First-principles data

DFT-PBE gives TiW (Cmmm) a cell length a of 3.173 Å, a cell parameter along the b axis of 4.542 Å and a c of 4.487 Å.
DFT-PBEsol predicts that Si₃GeC₂ (010) (Cc) (5.0 Å film) has a work function of 5.10 eV.
DFT-PBEsol gives Cd2In2AlGaO8 (R3m) a volume of 12.5 Å³/atom.
DFT-PBEsol gives Cs₂IrCl₆ (Fm-3m) a cell length a of 10.13 Å, a mass per unit volume of 4.285 g/cm^3, a mean NN distance of 2.604 Å and a smallest interatomic separation of 2.322 Å. In experiments on it, a = 10.212 Å.
AM05 predicts that Fe₅Co₂Ni₃ (P4/mmm) has a formation energy from the elements of 0.00 eV atom⁻¹.
PBE+D3(BJ) predicts that Pb3C2Ge (P3m1) has a density of electronic states g(E) within roughly 0.4 eV on either side of the Fermi level of 0.249 states/eV per atom.
DFT-HSE06 predicts that ZnCd₃O₄ (P-43m) has a calculated E_gap of 1.20 eV. In experiments on ZnCd3O4 (alloy, Fm-3m), the optical gap is 2.8 eV.
PET-OMAD-S (machine-learned potential) predicts that MoRuAl₄ (Cmmm) (remark: without LO-TO splitting) has a highest-frequency Γ mode without LO–TO splitting of 369 cm^-1.
PBEsol+D3 predicts that a 2D sheet of SnSSe (C2/m) (2 layers) has a conduction band minimum below the vacuum level of 5.36 eV.
PBE+D3 gives Cd substituting for Al (site 3 of 4) in Al4Se3S (P3m1) (1 in 16) (remark: doubtful: it includes the strain energy of another functional's geometry) a substitution energy of 1.38 eV.
DFT-PBE predicts that a neutral Ge vacancy (site 1 of 4) in Ge2Si3 (R3m) (40-atom cell) has an average outward movement of the atoms coordinating the defect site of -0.216 Å and a maximum change in position of a host atom of 0.464 Å.
PW91 predicts that Sb_Sn (site 2 of 4) in Sn₄SiGe₅ (Imm2) (25% Sb) has a density of electronic states g(E) within roughly 0.4 eV on either side of the Fermi level of 0.255 states/eV per atom.
DFT-PBEsol gives Bi_In⁰ (14-fold site) in In₂Bi (P-6m2) (27-atom cell) a density of electronic states g(E) within roughly 0.4 eV on either side of the Fermi level of 0.470 states/eV per atom.
PET-OMat-S (machine-learned potential) gives Ag₂Ga₂S₃Se (P1) a volume of 23.0 Å³/atom.
r²SCAN+D3(BJ) predicts that KEuAu₂Al₂ (Cm) has a maximum local spin moment of 6.843 μB.
DFT (LDA) gives the (100) surface of IrNiSi2 (Pmn21) (7.0 Å film) a specific surface energy of 2.58 J/m2.
r²SCAN+D4 gives Sb₄SSeTe₄ (Pm) (remark: doubtful: it includes the strain energy of another functional's geometry) a formation energy from the elements of -0.15 eV atom⁻¹.
DFT-PBEsol predicts that Cuᵢ⁰ in α-Sn (Fd-3m) (32-atom cell) has a density of electronic states g(E) within roughly 0.4 eV on either side of the Fermi level of 0.157 states/eV per atom.
DFT (LDA) gives Ni_Cu in MgCuAs (P4/nmm) (1 in 8) (remark: doubtful: it includes the strain energy of another functional's geometry) a substitution energy of -0.47 eV.
DFT (LDA) predicts that orthorhombic AgInS₂ (010) (8.2 Å film) (remark: doubtful: it includes the strain energy of another functional's geometry) has a specific surface energy of 0.48 J/m2.
PBE+D3(BJ) gives a 2D sheet of WMoSe₂Te₂ (Pmn2₁) (1 layer) a mean NN distance of 2.615 Å, a distance between the outermost atomic planes of 3.969 Å, a cell length a of 3.342 Å and a cell parameter along the b axis of 6.088 Å.
optB88-vdW predicts that Sb substituting for Ge (site 6 of 9) in Ge3Si (P3m1) (1 in 27) has a calculated E_LUMO − E_HOMO of 0.000 eV.
DFT-PBEsol gives a 2D sheet of C a work function of 4.31 eV.
PET-MAD-S 1.6+D3(BJ) (machine-learned potential) predicts that monoclinic AlGaO₃ (100) (5.9 Å film) has a specific surface energy of 0.96 J/m2.
DFT-PBEsol gives InGaPAs (Pm) a mass per unit volume of 5.046 g/cm^3, a mean NN distance of 2.434 Å, a cell length a of 6.685 Å, a cell parameter along the b axis of 4.053 Å, a c of 7.055 Å and a conventional unit cell angle β of 90.22 °.
DFT-PBEsol predicts that V_Nb⁰ (5-fold site) in a sheet of Nb₂O₅ (28-atom cell) has a total spin magnetic moment of the cell of 3 μB and a maximum local spin moment of 0.593 μB.
DFT-PBE predicts that SnGeO₄ (P2₁/c) has a calculated E_gap of 0.43 eV.
DFT (LDA) predicts that hcp Y (0001) (8.4 Å film) has a calculated E_gap of 0.00 eV. Measurements on bulk Y (α, P63/mmc) find a band gap of 0 eV (a metal, no gap).
DFT-PBE gives the (100) surface of InGaAlAs3 (Imm2) (6.2 Å film) a calculated lowest direct bandgap of 0.698 eV.
SevenNet-l3i5+D3(BJ) (machine-learned potential) predicts that Cs₃RbO₂ (R-3m) has a single-crystal elastic constant C44 of 2.58 GPa, a highest Γ-point phonon frequency of the simulation cell of 251.9 cm^-1, a νH of 0.358, a vL (polycrystal) of 2.170 km s⁻¹, a vt (polycrystal) of 1.021 km s⁻¹ and a Debye temperature from elastic constants of 105.8 K.
DFT-PBE gives V_Se⁰ (site 1 of 3) in Mg₄TeSe₃ (R3m) (under -3% of biaxial strain in the (0001) plane (on the ordered crystal's own axes), 32-atom cell) an average outward movement of the atoms coordinating the defect site of -0.239 Å and a maximum change in position of a host atom of 0.419 Å.
PET-MAD-S 1.6 (machine-learned potential) predicts that Nb₃W₃C₅ (Cm) has a Hill shear modulus of 121.9 GPa, a Young's modulus (Voigt–Reuss–Hill average) of 260.7 GPa and a νH of 0.070.